DFT results

rev-vdW-DF2 predicts that NaCrSi2O6 [C2/c, #15] has a lattice constant a of 9.639 Å, a lattice constant b of 8.717 Å, a lattice constant c of 5.287 Å and a cell angle β of 107.35 degrees. Experiment gives it a = 9.572, b = 8.709, c = 5.268 Å (single crystal, single-crystal X-ray diffraction, on the paper's own axes). SCAN gives As2O5 [P212121, #19] a lattice constant a of 4.638 Å, a lattice constant b of 8.405 Å and a lattice constant c of 8.727 Å. In experiments on it, a = 4.626, b = 8.45, c = 8.646 Å (diffraction, on the paper's own axes). r2SCAN+rVV10 gives sanbornite (BaSi2O5) a lattice constant a of 13.497 Å, a lattice constant b of 7.666 Å and a lattice constant c of 4.588 Å. As measured, it has a = 13.512, b = 7.69, c = 4.634 Å (diffraction, on the paper's own axes). SCAN gives YAB (YAl3(BO3)4) [R32, #155] a lattice constant a of 9.266 Å and a lattice constant c of 7.209 Å. In experiments on it, a = 9.295 Å. revPBE+D3 predicts that antifluorite Li2S has a lattice constant a of 5.499 Å. As measured, it has a = 5.708 Å (antifluorite). DFT-r2SCAN gives L12 Mn3Ir [Pm-3m] a lattice constant a of 3.817 Å. Experiment gives it a = 3.778 Å (L12 ordered cubic). optB86b-vdW gives L21 Ni2MnSn a lattice constant a of 6.008 Å. As measured, it has a = 6.048 Å (L2_1 (Heusler)). vdW-DF3-opt2 predicts that ilmenite-type NiTiO3 has a lattice constant a of 5.032 Å and a lattice constant c of 13.647 Å. Measurements on it find a = 5.03, c = 13.784 Å (295 K, powder X-ray diffraction). DFT-HSE06 gives Cs2SnI6 [Fm-3m, #225] a lattice constant a of 11.957 Å. Experiment gives Cs2SnI6 (Fm-3m) a = 11.653 Å (powder, diffraction). r2SCAN+rVV10 gives CrP4 [C2/c] a lattice constant a of 5.179 Å, a lattice constant b of 10.811 Å, a lattice constant c of 5.880 Å and a cell angle β of 111.05 degrees. In experiments on it, a = 5.191, b = 10.76, c = 5.771 Å (on the paper's own axes). r2SCAN+D3 predicts that BiCdO2Cl [P21/m, #11] has a lattice constant a of 6.048 Å, a lattice constant b of 4.135 Å, a lattice constant c of 7.589 Å and a cell angle β of 101.52 degrees. Experiment gives it a = 7.588, b = 4.14, c = 6.059 Å (293 K, powder X-ray diffraction, on the paper's own axes). DFT-r2SCAN gives rock-salt ZrN [Fm-3m] a lattice constant a of 4.586 Å. When it is measured, a = 4.57 Å (face-centred cubic, powder, X-ray diffraction). rev-vdW-DF2 predicts that Ga4SnSe7 [Pc, #7] has a lattice constant a of 7.644 Å, a lattice constant b of 6.719 Å, a lattice constant c of 13.134 Å and a cell angle β of 107.03 degrees. Experiment gives it a = 7.577, b = 6.666, c = 13.023 Å (293 K, X-ray diffraction, on the paper's own axes). r2SCANh gives SnF4 [I4/mmm, #139] a lattice constant a of 4.062 Å and a lattice constant c of 7.849 Å. When it is measured, a = 4.044 Å (powder, Guinier-de Wolff X-ray diffraction). DFT-PBE gives BaHo2ZnO5 [Pnma] a lattice constant a of 12.367 Å, a lattice constant b of 5.726 Å and a lattice constant c of 7.108 Å. Measurements on it find a = 12.348, b = 5.715, c = 7.074 Å (diffraction, on the paper's own axes). DFT-HSE06 gives Y-211 (BaY2CuO5) a lattice constant a of 12.139 Å, a lattice constant b of 5.648 Å and a lattice constant c of 7.156 Å. As measured, it has a = 12.175, b = 5.659, c = 7.129 Å (293 K, diffraction, on the paper's own axes). OFR2 gives Co2FeSi [Fm-3m, #225] a lattice constant a of 5.572 Å. In the lab, it shows a = 5.658 Å (L2_1). vdW-DF3-opt2 predicts that Rb2Zn3(SeO3)4 [P21/c] has a lattice constant a of 14.279 Å, a lattice constant b of 6.905 Å, a lattice constant c of 14.658 Å and a cell angle β of 93.69 degrees. r2SCAN+rVV10 predicts that anglesite (PbSO4) [Pnma, #62] has a lattice constant a of 8.404 Å, a lattice constant b of 5.366 Å and a lattice constant c of 6.922 Å. Experiment gives PbSO4 (Pnma) a = 8.48 Å (synchrotron powder XRD, on the paper's own axes). r2SCAN+D4 gives langasite-type Ca3Ga3TaSi2O14 a lattice constant a of 8.076 Å and a lattice constant c of 4.968 Å. Experimentally, it has a = 8.098, c = 4.977 Å (single crystal, 100 K, single-crystal X-ray diffraction). r2SCAN+rVV10 predicts that spinel HgCr2S4 has a lattice constant a of 10.253 Å. In the lab, HgCr2S4 (Fd-3m) shows a = 10.206 Å (spinel). r2SCAN+D4 gives LuCd4O(BO3)3 [Cm, #8] a lattice constant a of 7.901 Å, a lattice constant b of 15.670 Å, a lattice constant c of 3.432 Å and a cell angle β of 99.63 degrees. r2SCAN+D4 gives α-TiAu a lattice constant a of 3.318 Å and a lattice constant c of 6.067 Å. As measured, TiAu (P4/nmm) has a = 3.335, c = 6.028 Å. BLYP gives A15 Mo3Ga a lattice constant a of 5.032 Å. In the lab, it shows a = 4.943 Å (β-W type). DFT-r2SCAN predicts that Na3WO4Cl [P4/nmm, #129] has a lattice constant a of 7.466 Å and a lattice constant c of 5.310 Å. Experiment gives it a = 7.518, c = 5.36 Å (293 K, diffraction). optB86b-vdW predicts that rock-salt TaC [Fm-3m, #225] has a lattice constant a of 4.462 Å. Experiment gives it a = 4.446 Å (NaCl type (B1)). DFT-HSE06 gives hexagonal HfB2 a lattice constant a of 3.136 Å and a lattice constant c of 3.455 Å. Measurements on it find a = 3.141, c = 3.47 Å (ZrB2 type, hexagonal, X-ray diffraction). DFT-r2SCAN gives Sc5Ge3 [P63/mcm, #193] a lattice constant a of 7.936 Å and a lattice constant c of 5.902 Å. Measurements on it find a = 7.939, c = 5.883 Å (Mn5Si3 type, x-ray diffraction). RPBE gives pyrite-type ZnS2 a lattice constant a of 6.080 Å. In experiments on ZnS2 (Pa-3), a = 5.954 Å (pyrite, synthesized under high pressure). SCAN gives Li2In2GeSe6 [Cc, #9] a lattice constant a of 12.831 Å, a lattice constant b of 7.513 Å, a lattice constant c of 12.764 Å and a cell angle β of 109.86 degrees. As measured, Li2In2GeSe6 (Cc) has a = 12.723, b = 7.453, c = 12.67 Å (single crystal, 296 K, single-crystal diffraction, on the paper's own axes). MS2 predicts that bytízite (Cu3SbSe3) has a lattice constant a of 7.977 Å, a lattice constant b of 10.559 Å and a lattice constant c of 6.697 Å. Measurements on it find a = 7.987, b = 10.614, c = 6.837 Å (diffraction, on the paper's own axes). DFT-PBE predicts that YAu2 [I4/mmm] has a lattice constant a of 3.750 Å and a lattice constant c of 9.076 Å. When YAu2 (I4/mmm) is measured, a = 3.691, c = 8.959 Å (MoSi2 type).